DFT results

## Pb2TiRuO6 in I4/m
PBEsol results
density of states within about 0.2 eV of the Fermi level: 0.316 states/eV per atom
spin polarisation near the Fermi level: -51.73 %
largest spin moment on one atom: 1.310 μB

## 2H delafossite AuAlO2
PBEsol results
formation energy: -1.98 eV/atom

## H12CuGeN2O6 in P-1
vdW-DF-C09 results
remark: doubtful: it includes the strain energy of another functional's geometry
formation energy: -0.95 eV/atom

## cubic AgIn5Se8 in No. 216
r2SCAN results
density of states within about 0.4 eV of the Fermi level: 0.266 states/eV per atom

## hexagonal ordered Ta0.5Nb0.5N in No. 187
optB88-vdW results
volume: 11.0 Å³/atom

## Ga3LuO6 in Cm
MACE-MPA-0 (machine-learned potential) results
bulk modulus: 134 GPa

## antiperovskite Fe3RhN in No. 221
r2SCAN results
density of states within about 0.2 eV of the Fermi level: 0.649 states/eV per atom
spin polarisation near the Fermi level: -76.90 %
largest spin moment on one atom: 2.915 μB

## LiInTe2 in R3m
PET-OMat-S (machine-learned potential) results
bulk modulus: 20 GPa

## beta-stannous sulfide in No. 63
PET-OMat-S (machine-learned potential) results
remark: doubtful: it includes the strain energy of another functional's geometry
formation energy: -0.44 eV/atom
measured: SnS (Pnma): formation enthalpy = -100 kJ/mol (298 K)

## monoclinic GaAl2P2As in No. 8
r2SCAN results
electron effective mass: 0.34 m_e

## rhombohedral Lu5Mn6Co13 in No. 166
PBE results
largest spin moment on one atom: 1.520 μB

## Hf2TiSnS8, sheet, biaxial strain ε∥ = +3.2%
r2SCAN results
electron affinity: 5.79 eV

## trigonal Co2OS in No. 156
MACE-MPA-0 (machine-learned potential) results
remark: doubtful: it relaxed to a cell whose proportions differ from the given one's by over 8%
volume: 14.9 Å³/atom

## rhombohedral PtCoOSe in No. 160, uniaxial [11-20] strain of -1.5%
PBE results
mean Fermi velocity: 3.101 10⁵ m/s
energy relative to the unstrained cell: 1.134 meV/atom
uniaxial stress, positive in tension: -1.653 GPa

## ferroelectric lithium metaniobate in No. 161
PBE results
volume: 11.0 Å³/atom
measured: volume = 10.63 Å³/atom (293 K, diffraction)

## orthorhombic ZrTi2Si2Ge in No. 65
r²SCAN+rVV10 results
density of states within about 0.2 eV of the Fermi level: 0.498 states/eV per atom

## B8 baria
r²SCAN+D4 results
electron effective mass: 0.54 m_e
measured: BaO (phase not stated): electron mass = 0.86 m_e (500 to 700 K, polaron, Hall mobility)

## CdSnO3 in Pnma
PBE0@PBE results
calculated band gap: 2.85 eV
measured: optical gap = 3.0 eV (at an unstated temperature)

## CuScPCl in R3m
PBE+D3(BJ) results
remark: doubtful
density of states within about 0.2 eV of the Fermi level: 0.662 states/eV per atom

## tetragonal PbZnO2 in No. 99
HSE06@PBE results
calculated band gap: 2.94 eV

## orthorhombic elemental selenium (Se) in No. 26, at 4.5 GPa
PW91 results
density of states within about 0.2 eV of the Fermi level: 0.451 states/eV per atom
mean Fermi velocity: 11.99 10⁵ m/s

## rhombohedral LuGaAl2O6 in No. 146, +1.2% equibiaxial strain in (10-10)
PBE results
electron effective mass: 0.36 m_e

## trigonal PbSi4C3Ge2 in No. 156, using the SnSi4C3Ge2 cell parameters
PBEsol results
remark: doubtful: the k-mesh, or the interpolation on it, may be too coarse
mean distance to the nearest neighbour: 2.097 Å
mean distance from the Pb site to its 10 nearest neighbours: 3.136 Å

## orthorhombic Cu2SeSO8 in No. 38
PBE+U results
magnetic moment: 0.17 μB/atom

## monoclinic Li6Hf2O7 in No. 15, uniaxial [100] strain of +2.4%
PBE results
electron effective mass: 0.85 m_e

## trigonal ordered MoS1.5Se0.5 in No. 164
PET-MAD-S 1.6+D3(BJ) (machine-learned potential) results
formation energy: -0.98 eV/atom

## monoclinic WTi3O8 in No. 10
PBE results
remark: doubtful
density of states within about 0.4 eV of the Fermi level: 0.396 states/eV per atom

## cubic LaPbAlHfO6 in No. 216
r2SCAN results
calculated band gap: 3.66 eV

## trigonal TiSn2S3Se3 in No. 156, -1.6% equibiaxial strain in (0001)
r²SCAN+D3(BJ) results
density of states within about 0.2 eV of the Fermi level: 0.067 states/eV per atom
energy relative to the unstrained cell: 5.988 meV/atom
mean in-plane stress, positive in tension: -2.533 GPa

## Ti5Al2C3 MAX phase, uniaxial [0001] strain of -0.5%
PBE results
lattice constant a: 3.077 Å
lattice constant c: 48.33 Å
density: 4.139 g/cm³
mean distance to the nearest neighbour: 2.259 Å
shortest distance from C to its first shell of neighbours: 2.075 Å
longest distance from C to its first shell of neighbours: 2.196 Å
measured: unstrained Ti5Al2C3 (R-3m): a = 3.064, c = 48.23 Å (powder, X-ray diffraction)

## CdSnCl4, sheet
HSE03 results
calculated band gap: 3.72 eV

## tetragonal Fe2CoCu in No. 123
BLYP results
magnetic moment: 1.64 μB/atom